orthorhombic SnPb2TeO4Br2 (#38) (under biaxial strain of +2.4% in the (100) plane, other dimensions fixed) was studied in r2SCAN+SOC, where its calculated min. direct gap equals 1.818 eV.

orthorhombic LaAuOS (#67) was studied in GW (G0W0 from HSE06), where its calculated min. direct gap equals 1.614 eV.

Within PBEsol, tetragonal Pb2OF2 (#137) (with the lattice vectors of Sn2OF2) is found to have a calculated min. direct gap of 2.912 eV.

monoclinic C10H10Br6IN2P (#12) (under 3 GPa) was studied in vdW-DF3-opt2, where its calculated min. direct gap equals 0.397 eV.

CdGa4As4Se (R3m) (+1% uniaxial strain along [11-20]) was studied in PBEsol, where its calculated min. direct gap equals 0.189 eV.

PbSiO3 (Pm-3m) was studied in MS2, where its calculated min. direct gap equals 3.174 eV.

monoclinic Sr2SnO4 (#14) (under uniaxial strain of +0.8% in the [010] direction) was studied in r2SCAN, where its calculated min. direct gap equals 3.026 eV. In the lab, unstrained Sr2SnO4 (Cmce) shows an optical gap of 4.6 eV (roughly, at an unstated temperature, by optical absorption).

Within HSE06, orthorhombic-I ZrO2 (#61) (biaxial ε∥ = +1.6%, (001) plane) is found to have a calculated min. direct gap of 5.412 eV. Experimentally, unstrained ZrO2 (monoclinic, P21/c) has a smallest direct gap of 5.3 eV (electron energy loss spectroscopy).

TiSiC2 (P63mc) (on the lattice of HfSiC2) was studied in B3LYP, where its calculated min. direct gap equals 2.504 eV.

Within rVV10, triclinic C7H5NO5 (#2) is found to have a calculated min. direct gap of 2.324 eV.

tetragonal Ca3BiClBr2 (#123) was studied in LDA, where its calculated min. direct gap equals 1.498 eV.

GeC2N4 (Pn-3m) (on the lattice of SiC2N4) was studied in HSE06, where its calculated min. direct gap equals 5.656 eV.

rutile-type SiO2 was studied in evGW0@r2SCAN, where its calculated min. direct gap equals 8.770 eV. When SiO2 (P42/mnm) is measured, the optical gap is 8.75 eV (single crystal, 290 K, optical absorption threshold).

Within r2SCAN, rhombohedral CeNF (#166) ([1-100]–[0001] shear strain: +5.4%) is found to have a calculated min. direct gap of 1.155 eV.

Within HISS, urea (CH4N2O) (under 6 GPa) is found to have a calculated min. direct gap of 7.763 eV and a mh* (harmonic average over directions) of 3.967 m0. In experiments on CH4N2O (P-421m) at ambient pressure, the optical gap is 6.18 eV (optical data).

orthorhombic CdHgS2 (#33) (biaxial ε∥ = +1.5%, (001) plane) was studied in HSE06, where its calculated min. direct gap equals 1.286 eV, its mh* (harmonic average over directions) equals 0.291 m0, its E_strain equals 3.520 meV/atom and its ⟨σ∥⟩ (tension positive) equals 1.451 GPa.

Within HISS+SOC, trigonal ScAl6BP8 (#156) is found to have a calculated min. direct gap of 1.834 eV.

monoclinic BiTaO4 (#12) was studied in MS0, where its calculated min. direct gap equals 1.983 eV. In experiments on BiTaO4 (P-1), the band gap is 3.06 eV (powder, UV-vis diffuse reflectance).

orthorhombic HgCl2 (#62) (biaxial ε∥ = +1.5%, (100) plane) was studied in RS-DDH, where its calculated min. direct gap equals 5.481 eV. In the lab, unstrained HgCl2 (Pnma) shows a band gap of 4.4 eV.

Ba2BiTaO6 (C2/m) (+2% uniaxial strain along [100], other dimensions held) was studied in HSE06, where its calculated min. direct gap equals 3.619 eV. In experiments on Ba2BiTaO6 (R-3), the band gap is 3.2 eV (film, 40 nm, optical absorption).

epsilon-In2S3 (+1.5% uniaxial deformation along [0001], cell otherwise fixed) was studied in HSE06, where its calculated min. direct gap equals 1.572 eV, its mh* (harmonic average over directions) equals 0.656 m0, its E_strain equals 1.755 meV/atom and its stress along the uniaxial loading direction (positive for tension) equals 1.778 GPa. Measurements on unstrained In2S3 (β, I41/amd) find a smallest direct gap of 2.03 eV (300 K, optical).

Within HSE06, monoclinic SrPb5Te6 (#12) (biaxial ε∥ = +3%, (001) plane) is found to have a calculated min. direct gap of 1.529 eV, a mh* (harmonic average over directions) of 0.192 m0, an E_strain of 11.13 meV/atom and a ⟨σ∥⟩ (tension positive) of 1.623 GPa.

Yb2O2Se (P-3m1) (at 3 GPa) was studied in HSE06 (remark: 4f levels left out), where its calculated min. direct gap equals 3.185 eV, its mh* (harmonic average over directions) equals 0.546 m0, its polycrystalline shear modulus in the Voigt-Reuss-Hill approximation equals 79.59 GPa, its E_Hill equals 201.3 GPa, its elastic stiffness c11 equals 237.8 GPa and its elastic stiffness c12 equals 103.0 GPa.

tetragonal Pb3SnTi2O9 (#123) (under 1.5 GPa) was studied in PBEsol, where its calculated min. direct gap equals 1.710 eV.

Within PBEsol, monoclinic FeSeO (#14) (biaxial ε∥ = +1.2%, (100) plane) is found to have a calculated min. direct gap of 0.504 eV.

monoclinic PbZrO3 (#11) (under uniaxial strain of -1.2% in the [010] direction) was studied in HSE06, where its calculated min. direct gap equals 4.148 eV, its E_strain equals 1.111 meV/atom and its stress along the uniaxial loading direction (positive for tension) equals -1.706 GPa.

Within GW (G0W0 from r2SCAN), triclinic C2Cl16Si6 (#2) (under 3 GPa) is found to have a calculated min. direct gap of 7.144 eV.

rhombohedral La2PbI2 (#166) (under biaxial strain of +1% in the (001) plane, other dimensions fixed) was studied in HSE06+D3, where its calculated min. direct gap equals 0.932 eV, its median optical transition energy equals 2.994 eV, its E_strain equals 1.592 meV/atom and its ⟨σ∥⟩ (tension positive) equals 0.634 GPa.

Within GLLB-SC, C14H14N4O4 (P-1) is found to have a calculated min. direct gap of 3.383 eV.

tetragonal Rb2TaSBr5 (#107) was studied in evGW@r2SCAN, where its calculated min. direct gap equals 4.791 eV.

Ba2SrZr2TiO9 (P-3m1) was studied in evGW@r2SCAN, where its calculated min. direct gap equals 5.245 eV.

Within HSE06, monoclinic WCr3P6Sb2 (#8) (remark: doubtful) is found to have a calculated min. direct gap of 0.423 eV.